Simulation summary

With PBEsol, we obtain for ordered AlP₀.₅As₀.₅ (space group P2₁3, cubic) a mean electron effective mass of 0.09 m_e. Calculations on ordered Ge₀.₅Si₀.₅O₂ (space group I4̄, tetragonal) (+2.25% (001) biaxial strain) with PET-MAD-S 1.6 (machine-learned potential) yield an energy relative to the unstrained cell of 1.971 meV/atom and a mean in-plane stress, positive in tension of 0.963 GPa. Calculations on marcasite-type FeP₂ (under biaxial strain of +4.5% in the (001) plane, other dimensions fixed) with MACE-MPA-0 (machine-learned potential) yield an energy relative to the unstrained cell of 74.28 meV/atom and a mean in-plane stress, positive in tension of 18.66 GPa. With SCAN, we obtain for SSe₂Y₂ (space group P6̄m2, hexagonal) (-1% (0001) biaxial strain) a volume of 29.1 Å³/atom. With PET-OMat-S (machine-learned potential), we obtain for C₂MoSi (space group P6₃mc, hexagonal) (+1% (101̄0) biaxial strain) a volume of 11.8 Å³/atom. Calculations on HfO₆Pb₂Sn (space group Pmm2, orthorhombic) with MACE-MPA-0 (machine-learned potential) yield a lowest optical phonon at the zone centre (negative if imaginary) of -62.02 cm⁻¹. Calculations on BiCr₂O₆Y (space group R3, rhombohedral) (+2.4% (0001) biaxial strain) with WC yield a net magnetic moment of 0.60 μB/atom. With PBEsol, we obtain for C₆HfTa₅ (space group P3̄m1, trigonal) (+1.2% uniaxial strain parallel to [0001]) a density of states within about 0.4 eV of the Fermi level of 0.294 states/eV per atom, an energy relative to the unstrained cell of 2.411 meV/atom and a uniaxial stress, positive in tension of 5.755 GPa. With r²SCAN+rVV10, we obtain for MnS (space group P6₃/mmc, hexagonal) (at a pressure of 9 GPa) a density of states at the Fermi level of 0.058 states/eV per atom and a largest spin moment on one atom of 3.705 μB. Experiment gives MnS (α, Fm-3m) at ambient pressure an ordered moment of 5 μB (for Mn, low temperature, neutron diffraction). With PET-OMAD-S (machine-learned potential), we obtain for LiNbSe₃ (space group R3̄c, rhombohedral) a formation energy of -0.70 eV/atom. Calculations on O₂PbSeZr (space group P4mm, tetragonal) (+2% (100) biaxial strain) with GW (G0W0@PBE) yield a calculated smallest direct gap of 3.328 eV. Calculations on chalcopyrite CuInSe₂ (space group I4̄2d, tetragonal) (+2.4% (100) biaxial strain) with PBEsol yield an energy relative to the unstrained cell of 4.893 meV/atom and a mean in-plane stress, positive in tension of 1.413 GPa. Calculations on Br₄Zr (space group P2/c, monoclinic) with LDA yield a volume of 29.1 Å³/atom. With PBE, we obtain for BaHfO₆RuSr (space group F4̄3m, cubic) a density of states within about 0.2 eV of the Fermi level of 0.269 states/eV per atom, a spin polarisation near the Fermi level of -96.99 % and a largest spin moment on one atom of 1.389 μB. With LDA, we obtain for CdGa₄O₈Zn (space group F4̄3m, cubic) (-1.2% (110) biaxial strain) a calculated smallest direct gap of 1.998 eV. With PET-OMAD-S (machine-learned potential), we obtain for Sr3HfTiO7 (space group I4mm) (-2.4% uniaxial strain along [100]) a volume of 13.4 Å³/atom. With LDA, we obtain for B₈OsRh₃ (space group Amm2, orthorhombic) (-2.4% (001) biaxial strain) a lattice constant a of 4.501 Å, a lattice constant b of 5.655 Å, a lattice constant c of 8.074 Å, a density of 9.462 g/cm³, a mean distance to the nearest neighbour of 1.869 Å and a shortest distance from Os to its first shell of neighbours of 2.136 Å. With r²SCAN+rVV10, we obtain for BLiMgO₃ (space group C2/c, monoclinic) a formation energy of -2.70 eV/atom. With PBEsol, we obtain for Ca₆O₈Zr (space group Fm3̄m, cubic) a formation energy of -3.18 eV/atom. With PBE, we obtain for Co₂Fe₃ (space group C2/m, monoclinic) (+2% (010) biaxial strain) a volume of 11.7 Å³/atom. With PBE, we obtain for CrO₆ReSr₂ (space group Fm3̄m, cubic) (-0.5% (001) biaxial strain) (remark: doubtful) a density of states within about 0.2 eV of the Fermi level of 0.252 states/eV per atom, a spin polarisation near the Fermi level of -99.92 %, a largest spin moment on one atom of 2.318 μB, an energy relative to the unstrained cell of 0.706 meV/atom and a mean in-plane stress, positive in tension of -1.629 GPa. With rVV10, we obtain for HfNTi (space group Cmmm, orthorhombic) a density of states within about 0.2 eV of the Fermi level of 0.446 states/eV per atom. Calculations on ordered Hg₀.₅Zn₀.₅S (space group P2, monoclinic) (-2.4% uniaxial strain parallel to [001]) with PBEsol yield a longest distance from S to its first shell of neighbours of 2.612 Å and a mean transverse strain of 0.960 %. With PBEsol, we obtain for GaP a volume of 20.1 Å³/atom. Experiment gives it a volume of 20.24 Å³/atom (diffraction).